When TaVSe5 (space group Pm) is calculated with PET-OMAD-S (machine-learned potential) (remark: doubtful: it relaxed to a cell whose proportions differ from the given one's by over 8%), the lowest q = 0 optical phonon frequency ν_opt (minus sign if imaginary) is 25.35 cm-1. We ran rSCAN on Ta₃AlC₂ MAX phase and found that its DOS within ~0.4 eV of E_F is 0.173 states/eV per atom. We ran PBEsol on monoclinic NiSbSe₄ (space group P2/m, No. 10) (under biaxial strain of +2.25% in the (001) plane) and found that its volume per atom is 21.3 Å^3/atom. When rhombohedral MgCdSn₂O₆ (space group R3, No. 146) (under biaxial strain of -0.75% in the (112̄0) plane) is calculated with SevenNet-l3i5+D3(BJ) (machine-learned potential), the total energy per atom referenced to zero strain is 0.958 meV per atom and the mean in-plane stress σ_∥ (positive = tensile) is -1.685 GPa. We ran TPSS on MoZrS4 (space group Cmmm) (at 3 GPa) and found that its DOS within ~0.2 eV of E_F is 0.741 states/eV per atom. We ran PET-OMat-S (machine-learned potential) on orthorhombic SbAlN₂ (space group Pmc2₁, No. 26) (remark: without LO-TO splitting) and found that its highest optical phonon frequency at Γ is 752 cm-1. When trigonal CdHgZn₂S₄ (space group P3m1, No. 156) (under biaxial strain of -3% in the (0001) plane) is calculated with r2SCAN, the m_e* is 0.13 m₀. When orthorhombic Nb₄Cr₂Ga₅ (space group Ibam, No. 72) is calculated with PBE, the maximum local spin moment is 0.000 μ_B. When trigonal WTaSe₃Te (space group P3m1, No. 156) (-2.4% strain applied along the [112̄0] axis) is calculated with PBE+D3(BJ), the average lateral strain is 0.623 %. We ran PET-OMat-S (machine-learned potential) on rock-salt SrTe (space group Fm3̄m, No. 225) and found that its volume per atom is 38.0 Å^3/atom. When triclinic InGa₂AlSb₄ (space group P1, No. 1) (P1 chemical order, 67% hetero-pairs) is calculated with r2SCAN, the crystal density is 5.220 g/cc, the nearest-neighbor distance averaged over all atoms is 2.681 Å, the a is 8.849 Å, the unit cell dimension b is 9.876 Å and the c-axis lattice parameter is 9.890 Å. We ran PET-MAD-S 1.6+D3(BJ) (machine-learned potential) on rhombohedral ScInN₂ (space group R3̄m, No. 166) (+1.2% strain applied along the [11̄00] axis) and found that its lowest q = 0 optical phonon frequency ν_opt (minus sign if imaginary) is 154.7 cm-1. We ran PBEsol on a sheet of BN and found that its ionisation energy is 5.89 eV. We ran HSE03 on double perovskite Ba₂ScTaO₆ and found that its calculated lowest direct band-gap energy E_dir is 4.375 eV. Measurements on it find a band gap of 4.66 eV (powder, diffuse reflectance). When wurtzite CdS is calculated with r2SCAN+SOC, the volume per atom is 25.4 Å^3/atom. When it is measured, the volume is 25.12 Å³/atom (diffraction). We ran CHGNet 0.3.0 (machine-learned potential) on hexagonal WN (space group P6̄m2, No. 187) (under biaxial strain of -0.5% in the (112̄0) plane) (remark: without LO-TO splitting) and found that its highest optical phonon frequency at Γ is 305 cm-1.